Simulation summary

When a Sn₂GeO₆(10-2) slab (space group P2₁/c) is calculated with r2SCAN+rVV10, the ionization potential is 8.3 eV.

When Ta₂Te₃ (space group R-3m) is calculated with r2SCAN+rVV10, the computed energy gap is 0.1 eV.

Experimentally, CuLiO (I4/mmm) has a formation enthalpy of -391.1 kJ/mol (powder, 298 K, HCl solution calorimetry at room temperature). When CuLiO (space group I4/mmm) is calculated with GGA-PBEsol, the E_f is -1.2 eV/atom.

When RhY₄Se₃ (space group Cmmm) is calculated with r²SCAN, the volume per atom is 24 Å^3/atom.

When InCdHgLiS₄ (space group P-1) is calculated with HSE06+D3, the computed energy gap is 2.4 eV.

When SbAsOSeS (space group P2₁/c) is calculated with r2SCAN+D4, the volume per atom is 24 Å^3/atom.

When Pt₃IrGe₄ (space group P2₁/m) (slab: large) is calculated with RPBE (remark: +0.21 eV on another face), the hydrogen adsorption energy minus sulfur adsorption energy calculated with the RPBE functional is 0.48 eV.

We ran r2SCAN+rVV10 on ordered InSb₀.₂₅P₀.₇₅ (space group I-42m) and found that its compression modulus is 63 GPa.

We ran r2SCAN+rVV10 on Sn₅In₂Ru₈Ta₃BaCs (space group Pmm2) and found that its volume per atom is 23 Å^3/atom.

We ran r²SCAN on MgLiSiS (space group R-3m) and found that its E_f is -0.9 eV/atom.

Measurements on BeAl2O4 (Pnma) find a shear modulus of 160 GPa (single crystal, aggregate average of measured single-crystal elastic constants) and a Young's modulus of 446 GPa. When beryllium aluminate (space group Pnma) is calculated with r²SCAN, the shear modulus μ is 165 GPa and the E-modulus is 402 GPa.

We ran HSE on Ca4Ti3O10 (space group Pmc21) and found that its computed smallest direct band-gap energy Eg,dir is 4.06 eV, its mass per unit volume is 3.90 g/cc and its energy relative to the most stable decomposition products is 17 meV/atom.

We ran r2SCAN+D4 on TaO₅As (space group Cc) and found that its volume per atom is 13 Å^3/atom.

We ran band alignment in G0W0 (on r2SCAN's bands) on a MoErO₄Cl(001) slab (space group C2/m) (remark: 4f levels left out) and found that its G₀W₀ ionisation potential (IP) is 9.90 eV and its EA (G0W0, most stable surface) is 4.52 eV.

We ran r²SCAN on MgSi2B12 (space group Pnma) and found that its compression modulus is 173 GPa.

We ran the study of adsorption in HSE06+D4 (starting from r2SCAN+rVV10's structures) on a Ca₂SrGeI₂(103) slab (space group F222) and found that its CO adsorption energy (HSE06+D4) is -0.87 eV.

As measured, C (P63/mmc) has a volume of 8.82 Å³/atom (diffraction). When 2H graphite (carbon) is calculated with r2SCAN+D4, the volume per atom is 9 Å^3/atom.

When a GaB₄As₅(100) slab (space group I-4) is calculated with r2SCAN+rVV10, the surface energy per unit area is 1.5 J/m².

When a BiSn₂Ca(151) slab (space group Cmcm) is calculated with r2SCAN+rVV10, the surface energy per unit area is 0.7 J/m².

We ran r2SCAN+U+rVV10 on vanadium tetrafluoride (space group Pmna) and found that its maximum local moment m_max is 0.75 Bohr magnetons, its μ0M is 0.00 T and its ferromagnetic stabilization energy relative to the lowest competing magnetic order is -8 meV per magnetic atom.

We ran r2SCAN+rVV10 on Cs2LiAlAs2 (space group P-4m2) and found that its mass per unit volume is 4.49 g/cc, its energy relative to the most stable decomposition products is 66 meV/atom and its cohesive energy Ec is 2.91 eV/atom.

We ran r²SCAN on Cs2ZnO2 (space group I4/mmm) and found that its compression modulus is 26 GPa.

When Ga₆CoK (space group P4/mmm) is calculated with r2SCAN+rVV10, the maximum local moment m_max is 1.35 Bohr magnetons, the μ0M is 0.00 T, the Fermi-level spin polarization magnitude is 0.00 % and the ferromagnetic stabilization energy relative to the lowest competing magnetic order is -63 meV per magnetic atom.

When delta′-Al₃Li is calculated with r²SCAN, the shear modulus μ is 50 GPa and the E-modulus is 120 GPa.

We ran r²SCAN on In₂Zn₅Mg₆Sb₂O₁₈F₂ (space group I-4) and found that its E_f is -2.2 eV/atom.

When Tm₂O₂CN₂ (space group P-3m1) is calculated with G0W0@r2SCAN (remark: 4f levels left out), the bandgap calculated with G0W0 is 6.10 eV.

When AlBeZnAgTe₄ (space group Pc) is calculated with derived from a search for surface states (r2SCAN+rVV10) (remark: may differ on a face or cut of like energy), the bulk bandgap retention at the surface with a semilocal functional is 100 %.

When Mn5Co3B32 (space group P2/m) is calculated with r²SCAN, the volume per atom is 7 Å^3/atom.

We ran r²SCAN on a CuPdSb₂(10-12) slab (space group P-3m1) and found that its work function Φ is 4.6 eV.

When Ca₂Si₃O₈ (space group P2₁/c) is calculated with r²SCAN, the volume per atom is 13 Å^3/atom.

When an orthorhombic CaGe₂O₅(201) slab is calculated with r²SCAN, the semilocal EA is 3.75 eV and the E_vac − E_VBM (semilocal DFT) is 7.54 eV.

When Pt₂ScY₂ (space group R-3) is calculated with r²SCAN, the shear modulus μ is 19 GPa and the E-modulus is 53 GPa.